formula	symmetry	case	measured	functional	remark	result
BeMg2S2Se	P3m1	neutral magnesium antisite on the beryllium site, 24 atoms/cell	-	DFT (r2SCAN)	-	calculated maximum bandgap in the neighbourhood of the Fermi energy 3.103 eV; calculated E_LUMO − E_HOMO 3.103 eV
ordered GaTe0.75Se0.25	P3m1	cadmium at the gallium position (site 3 of 4), 25% Cd doping	-	DFT (r2SCAN)	-	calculated maximum bandgap in the neighbourhood of the Fermi energy 0.241 eV; calculated E_LUMO − E_HOMO 0.000 eV
In3GaTeSe3	P3m1	antimony at the tellurium position, substituted fraction x = 1/4	-	hybrid DFT (HSE06)	-	calculated maximum bandgap in the neighbourhood of the Fermi energy 0.590 eV; calculated E_LUMO − E_HOMO 0.000 eV
ordered HfS1.5Se0.5	-	neutral sulfur vacancy (site 1 of 3) in a sheet, 36 atoms/cell	-	DFT (PBEsol)	doubtful: the moment doesn't fit the electron count, so bands are partly filled on this k-mesh	calculated maximum bandgap in the neighbourhood of the Fermi energy 1.046 eV; calculated E_LUMO − E_HOMO 0.000 eV
KBiF6	Ia-3	-	-	PBEsol+D3(BJ)	-	calculated maximum bandgap in the neighbourhood of the Fermi energy 4.969 eV; calculated E_LUMO − E_HOMO 2.939 eV
LiGeTaO5	C2/c	neutral Ta vacancy, 32-atom cell	-	LAK	-	calculated maximum bandgap in the neighbourhood of the Fermi energy 2.681 eV; calculated E_LUMO − E_HOMO 0.185 eV
YBiTe3	R3m	(0001) biaxial strain, ε_∥ = +0.8%	-	DFT (PBE)	-	calculated maximum bandgap in the neighbourhood of the Fermi energy 0.869 eV; calculated E_LUMO − E_HOMO 0.869 eV
In3AlGa2N6	P31m	neutral gallium antisite on the indium site, 36 atoms/cell	-	HSE06@PBE	-	calculated maximum bandgap in the neighbourhood of the Fermi energy 1.845 eV; calculated E_LUMO − E_HOMO 1.845 eV
ordered In0.5Al1.5O3	Cm	-	-	RPBE	-	calculated maximum bandgap in the neighbourhood of the Fermi energy 3.192 eV; calculated E_LUMO − E_HOMO 3.192 eV
In4TeSeS2	P3m1	-	-	hybrid DFT (HSE06)	-	calculated maximum bandgap in the neighbourhood of the Fermi energy 0.861 eV; calculated E_LUMO − E_HOMO 0.861 eV
InGaAlP3	P3m1	-	-	PBE+D3(BJ)	-	calculated maximum bandgap in the neighbourhood of the Fermi energy 0.844 eV; calculated E_LUMO − E_HOMO 0.844 eV
MgCdZnO3	Cm	(11-20) biaxial strain, ε_∥ = +1%	-	DFT (PBEsol)	-	calculated maximum bandgap in the neighbourhood of the Fermi energy 0.941 eV; calculated E_LUMO − E_HOMO 0.941 eV
AgBiSCl2	Cmcm	-	-	LAK	-	calculated maximum bandgap in the neighbourhood of the Fermi energy 1.554 eV; calculated E_LUMO − E_HOMO 1.554 eV
ordered In0.25Sc0.75N	Pmm2	neutral nitrogen vacancy (site 3 of 4), 32 atoms/cell	-	HSE06+D3(BJ)-ATM	-	calculated maximum bandgap in the neighbourhood of the Fermi energy 1.310 eV; calculated E_LUMO − E_HOMO 0.000 eV
Ga2TeSe	R3m	Bi substituting for Te, under -1% of biaxial strain in the (0001) plane (on the ordered crystal's own axes), 1 in 7	GaTe0.5Se0.5 (alloy, monoclinic, C2/m): band gap 1.8 eV (nanostructure, photoluminescence)	rSCAN	-	calculated maximum bandgap in the neighbourhood of the Fermi energy 0.566 eV; calculated E_LUMO − E_HOMO 0.000 eV
coloradoite (HgTe)	-	bismuth at the tellurium position, 6.25% Bi doping	undoped HgTe (F-43m): band gap 0.0 eV (300 K)	PBEsol0	doubtful: the k-mesh, or the interpolation on it, may be too coarse	calculated maximum bandgap in the neighbourhood of the Fermi energy 0.640 eV; calculated E_LUMO − E_HOMO 0.640 eV; total magnetic moment per cell 3 Bohr magnetons; largest local magnetic moment (spin contribution) 0.306 Bohr magnetons
BaZnOS	Cmcm	La substituting for Ba, 1 in 8	undoped BaZnOS (Cmcm): band gap 3.9 eV (powder, diffuse reflectance)	DFT (r2SCAN)	-	calculated maximum bandgap in the neighbourhood of the Fermi energy 2.559 eV; calculated E_LUMO − E_HOMO 0.000 eV
ordered MoS1.5Se0.5	Imm2	-	MoS1.5Se0.5 (alloy, P63/mmc): optical gap 1.79 eV (1 layer, photoluminescence)	GFN1-xTB (tight binding)	doubtful: it relaxed to a cell whose proportions differ from the given one's by over 8%	calculated maximum bandgap in the neighbourhood of the Fermi energy 0.730 eV; calculated E_LUMO − E_HOMO 0.730 eV
t-HfO2	-	neutral hafnium vacancy, 24 atoms/cell	HfO2 (phase not stated): band gap 6.0 eV (gate oxide)	DFT (r2SCAN)	-	calculated maximum bandgap in the neighbourhood of the Fermi energy 3.042 eV; calculated E_LUMO − E_HOMO 0.999 eV
Si2N2O	Cmc21	-	-	DFT (r2SCAN)	-	calculated maximum bandgap in the neighbourhood of the Fermi energy 5.443 eV; calculated E_LUMO − E_HOMO 5.443 eV
defect chalcopyrite HgGa2S4	-	cadmium at the mercury position, substituted fraction x = 1/5	undoped HgGa2S4 (I-4): band gap 2.84 eV (300 K, same data interpreted as direct gap, unpolarized, optical measurements)	DFT (PBEsol)	-	calculated maximum bandgap in the neighbourhood of the Fermi energy 1.687 eV; calculated E_LUMO − E_HOMO 1.687 eV
ScZnAlO4	R3m	neutral native zinc interstitial, 28 atoms/cell	-	PBE0	-	calculated maximum bandgap in the neighbourhood of the Fermi energy 3.032 eV; calculated E_LUMO − E_HOMO 2.866 eV
ScGaAl2O6	R3	-	-	hybrid DFT (HSE06)	-	calculated maximum bandgap in the neighbourhood of the Fermi energy 6.501 eV; calculated E_LUMO − E_HOMO 6.501 eV
La3AgSiS7	P63	-	-	r2SCAN+rVV10	-	calculated maximum bandgap in the neighbourhood of the Fermi energy 2.227 eV; calculated E_LUMO − E_HOMO 2.227 eV